Calculated properties

Li₂AgSn intermetallic (Fm3̄m) by LDA → formation energy from the elements -0.36 eV per atom
YSc₄N₅ (yttrium scandium nitride) (R3̄m), O_N center (site 2 of 3), sublattice concentration 1/15 by PBE → substitutional energy -3.20 eV
zinc germanium dinitride (R3m) by PET-OMAD-S (machine-learned potential) → formation energy from the elements -0.16 eV per atom
TiPtSi₂ (titanium platinum silicide) (Pmn2₁) by PBE → DOS near E_F (about ±0.4 eV) 0.422 states/eV per atom
In2GaAlO6 (P-6m2), neutral O vacancy (next to 3 Al), 30-atom cell, from the pure elements by PBE (remark: doubtful: it includes the strain energy of another functional's geometry) → ΔE_f 6.01 eV
HfTiSi2 (P21/m), (010) surface, 9.3 Å film by PBE → surface formation energy 1.84 J/m²
ordered Na₀.₅Li₀.₅AlS₂(112̄0) surface (P3m1), 9.6 Å slab by HSE06@PBE → theoretical E_g 3.40 eV
ordered Si₀.₈₇₅Ge₀.₁₂₅ (P4̄3m) by PBEsol → VRH shear modulus G 59.77 GPa, isotropic Young's modulus in the Voigt–Reuss–Hill (VRH) scheme 147.0 GPa, mixing energy relative to Ge and Si in the Fd3̄m structure 7.269 meV/atom, isotropic Poisson ratio (VRH) 0.230, calculated Vickers hardness (empirical relation) 9.025 GPa, isotropic aggregate V_P 7.896 km s⁻¹
ordered Mg₀.₈Zn₀.₂S (C2/m), v_S⁰ center (next to 5 Mg and 1 Zn), cell size N_atoms = 30 by HSE06@PBE → theoretical largest energy gap near the Fermi level 2.542 eV, theoretical energy gap between occupied and unoccupied states 2.542 eV
BiS₃Sb (Cm) by PBE+D3(BJ) → a-axis lattice constant 14.32 angstrom, b-axis lattice constant 3.842 angstrom, unit-cell parameter c 8.829 angstrom
NaBiS2 (R-3m), (11-20) surface, 8.1 Å film by optB88-vdW → theoretical E_g 1.68 eV; vs measured: NaBiS2 (alloy, Fm-3m): band gap 1.4 eV (nanostructure, optical absorption)
HfTaSe₄ (hafnium tantalum selenide) (C2/m), two-dimensional crystal, 1L by PET-OMAD-S (machine-learned potential) (remark: doubtful: it includes the strain energy of another functional's geometry) → formation energy from the elements -1.03 eV per atom
Cu₂Zn intermetallic (I4/mmm), Nᵢ⁰ center, 27-atom simulation cell, with respect to the elemental phases by PBEsol → ΔE_f 1.93 eV
ordered Ta₀.₅Nb₀.₅ (Pm3̄m) by r2SCAN → V/N 18.0 Å3/atom
InLiO (indium lithium oxide) (P4/mmm), In_Li⁰ center, cell size N_atoms = 24 by PBEsol → DOS near E_F (about ±0.4 eV) 0.153 states/eV per atom
ordered W₀.₅Mo₀.₅Se₁.₂₅Te₀.₇₅ (P3m1) by PBE+D3(BJ) → theoretical largest energy gap near the Fermi level 0.282 eV, theoretical energy gap between occupied and unoccupied states 0.282 eV